First-principles data

La10OSe14 (space group I41/acd) / optB88-vdW / lattice constant a 15.979 Å / lattice constant c 21.135 Å [experimental value: a = 15.888, c = 21.014 Å (153 K, diffraction)]
β-RuP4 (space group P-1), on the r2SCAN structure / PBEsol with its own U and V / calculated band gap 1.36 eV [experimental value: band gap 0.64 eV (h, triclinic, powder, 400 to 550 K, thermal gap, twice the resistivity activation energy, resistivity vs temperature)]
Nb2CAs MAX phase (space group P6_3/mmc) / PBE0 / bulk modulus 231 GPa [experimental value: bulk modulus 224 GPa (MAX phase)]
1T-ZrSe2, geometry optimized at the r²SCAN+rVV10 level / PBE0 / calculated band gap 1.60 eV [experimental value: band gap 1.12 eV (single crystal, optical absorption)]
RuO2 (space group P4_2/mnm) / r2SCAN+D4 (remark: without LO-TO splitting) / top optical phonon 716 cm⁻¹ [experimental value: highest zone-centre phonon 716 cm⁻¹ (rutile, single crystal, B2g, highest of Raman-active modes only, Raman scattering)]
zinc-blende ZnSe / vdW-DF3-opt2 / volume 23.0 Å³ per atom [experimental value: volume 22.76 Å³/atom (diffraction)]
full-Heusler Ni2VSn / r2SCAN+D4 / volume 13.5 Å³ per atom [experimental value: volume 13.74 Å³/atom (diffraction)]
BaCuTeF (space group P4/nmm) / r2SCAN0 / energy of formation -2.31 eV per atom